formula, space group, system, lab value, theory, remark, result
Ti2CoCu, P4/mmm, -, -, r2SCAN+rVV10, doubtful, DOS within ~0.2 eV of EF 0.627 states/eV per atom; Fermi-surface average of vF 3.269 10⁵ m/s; largest atomic spin magnetic moment 1.511 μB
Zr6AlCrO2, Amm2, at 4 GPa, -, PET-MAD-S 1.6 (machine-learned potential), -, atomic volume 16.4 Å^3/atom
Nb5Te2, I4/mmm, -, -, r2SCAN+D3(BJ), -, crystal density 8.195 g/cc; average nearest-neighbour interatomic distance 2.866 angstrom; lattice constant a 3.441 angstrom; c 24.63 angstrom; mean first-shell distance at the Nb site 3.072 angstrom
Mo2GaC, P-6m2, +1.5% shear strain between [1-100] and [11-20], -, MS0, -, Fermi-surface average of vF 3.816 10⁵ m/s
BaSrRhPb, R3m, -, -, DFT-PBEsol, -, atomic volume 38.7 Å^3/atom
Ba2AlPbS6, P4/mmm, -, -, SCAN+rVV10, -, optical reflectivity at a wavelength of 589 nm 14.31 %; refractive index at 589 nm 1.889; extinction coefficient at 589 nm 0.687; refractive index at 193 nm 2.011; extinction coefficient at 193 nm 1.889
MgZnSn2O6, R3, lattice parameters set to ZnCdSn2O6 values, -, DFT-PBEsol, -, average electron effective mass 0.21 mₑ
BaPd3Ni2, P6/mmm, -, -, DFT-PBEsol, -, DOS within ~0.2 eV of EF 1.251 states/eV per atom; arithmetic mean of the Voigt and Reuss shear moduli 50.06 GPa; polycrystalline Young's modulus (Hill) 132.4 GPa; single-crystal elastic constant C11 169.8 GPa; single-crystal elastic constant C12 86.42 GPa; single-crystal elastic constant C13 100.3 GPa
Mg3Lu4Al, P4/mmm, -, -, hybrid DFT (HSE06), -, formation energy from the elements -0.18 eV atom⁻¹
Y4Co2Sn5, C2/m, -0.5% biaxial strain parallel to (010), -, DFT (r2SCAN), -, maximum distance from Y to its first-shell neighbors 3.919 angstrom; out-of-plane strain ε⊥ for the (010) orientation 0.408 %
α-TeVO4, P21/c, +1% biaxial strain in the (100) plane, -, DFT (r2SCAN), -, largest atomic spin magnetic moment 1.039 μB; strain-induced change in total energy 1.283 meV per atom; direction-averaged in-plane stress σip (positive for tension) 1.919 GPa
Hf3Ru4Ge4, Immm, lattice parameters set to Hf3Ni4Ge4 values, -, rSCAN, -, DOS within ~0.4 eV of EF 0.522 states/eV per atom
Ba2Cu2PAs, P-6m2, -1.5% biaxial strain parallel to (10-10), -, DFT (r2SCAN), -, DOS within ~0.2 eV of EF 0.083 states/eV per atom; strain-induced change in total energy 4.675 meV per atom; direction-averaged in-plane stress σip (positive for tension) -2.036 GPa
RbKCdO2, I4mm, +3% biaxial strain parallel to (001), -, DFT-PBEsol, -, average electron effective mass 0.65 mₑ
Na2HfF6, P-31m, -, -, DFT (r2SCAN), -, atomic volume 13.8 Å^3/atom
MnGe, Pm-3m, lattice parameters set to MnSi values, "unstrained MnGe (B20 cubic, P213): ordered moment = 1.83 μB (for Mn, 10 K, neutron powder diffraction)", DFT (r2SCAN), -, single-crystal elastic constant C12 295.5 GPa; single-crystal elastic constant C44 89.43 GPa; largest atomic spin magnetic moment 0.909 μB; Poisson's ratio (Hill) 0.388; vL (polycrystal) 6.771 km s⁻¹; shear sound speed (polycrystalline) 2.900 km s⁻¹
Y6Sc2O, Fm-3m, -, -, LAK, -, DOS within ~0.2 eV of EF 1.477 states/eV per atom
Fe7Ni3, C2/m, [001] axis strained uniaxially by -1%, -, EAM (force field), -, atomic volume 10.6 Å^3/atom
V3Te2Se2, C2/m, NM calculation, -, DFT-PBEsol, -, DOS within ~0.4 eV of EF 0.817 states/eV per atom; ΔE with respect to the FM-initialized state 42.30 meV per V atom
anti-ThCr2Si2-type Gd2BiO2, -, +1% biaxial strain parallel to (001), -, CHGNet 0.3.0 (machine-learned potential), -, atomic volume 21.1 Å^3/atom
C6H8As2, P21/c, -, -, HSE06+D3, -, mean bond length between the As site and its 2 nearest neighbours 1.934 angstrom
GaAl5P4As2, Cm, -, -, DFT (r2SCAN), -, calculated VBM–CBM gap 1.92 eV
Cu2NiO2, C2/c, spins parallel, -, DFT (LDA), -, calculated VBM–CBM gap 0.00 eV
AgAlP2SeS5, P1, -, -, DFT (r2SCAN), -, hole effective mass mh* harmonically averaged over directions 0.967 mₑ